Compound & Space group & Case & Theory & Remark & Result & lab value \\
\hline
Mn2AuAl & Pmmm, #47 & under biaxial strain of -1.5% in the (001) plane & DFT-PBE & - & near-Fermi-level density of states (DOS, window half-width ≈ 0.2 eV) 0.767 states/eV per atom; avg. Fermi velocity vF 3.119 10⁵ m/s; spin polarization near the Fermi level -51.32 %; highest spin magnetic moment among all atomic sites 3.193 Bohr magnetons & - \\
BiFeO3 & R3c, #161 & under biaxial strain of -1.5% in the (0001) plane & DFT-r2SCAN & not the ground state & near-Fermi-level density of states (DOS, window half-width ≈ 0.2 eV) 0.327 states/eV per atom; spin polarization near the Fermi level -36.63 %; highest spin magnetic moment among all atomic sites 3.628 Bohr magnetons & BiFeO3 (R3c): ordered moment 3.9 μB (for Fe, give or take 0.2, including the spin that spreads onto neighbouring oxygen, at 5 K, by inelastic neutron scattering, on a single crystal) \\
YPtAl & P-62m & on the lattice of YPtIn & DFT (LDA) & - & near-Fermi-level density of states (DOS, window half-width ≈ 0.2 eV) 0.706 states/eV per atom & - \\
Ti2CoAl3 & P4mm, #99 & - & DFT-PBEsol & - & near-Fermi-level density of states (DOS, window half-width ≈ 0.2 eV) 0.807 states/eV per atom & - \\
TaNb4P5 & Amm2, #38 & - & DFT-r2SCAN & - & near-Fermi-level density of states (DOS, window half-width ≈ 0.2 eV) 0.190 states/eV per atom & - \\
Cs2InBiCl6 & P4/mmm & +1.5% shear strain between [110] and [001] & PW91 & doubtful & near-Fermi-level density of states (DOS, window half-width ≈ 0.2 eV) 0.168 states/eV per atom & - \\
Ag3Au & Pm-3m, #221 & constrained to the Ag3In lattice & WC & - & near-Fermi-level density of states (DOS, window half-width ≈ 0.2 eV) 0.277 states/eV per atom & - \\
TiSi & Cmmm, #65 & - & DFT-PBE & - & near-Fermi-level density of states (DOS, window half-width ≈ 0.2 eV) 0.570 states/eV per atom; polycrystalline shear modulus in the Voigt-Reuss-Hill approximation 45.79 GPa; polycrystalline Young's modulus (Hill) 122.9 GPa & TiSi (Pnma): Young's modulus 214.84 GPa \\
TiTaCo6 & P4/mmm, #123 & +3.6% axial strain in the [100] direction & SCAN & - & near-Fermi-level density of states (DOS, window half-width ≈ 0.2 eV) 0.718 states/eV per atom & - \\
VPtNi & Pmmm, #47 & under biaxial strain of -1.5% in the (001) plane & DFT-PBE & - & near-Fermi-level density of states (DOS, window half-width ≈ 0.2 eV) 0.763 states/eV per atom & - \\
Ti2GeSi3 & C2, #5 & - & MS2 & - & near-Fermi-level density of states (DOS, window half-width ≈ 0.2 eV) 0.354 states/eV per atom & - \\
La2Ir2Ga3Sb3 & Cm & +2% biaxial strain in the (001) plane & rSCAN & - & near-Fermi-level density of states (DOS, window half-width ≈ 0.2 eV) 0.316 states/eV per atom & - \\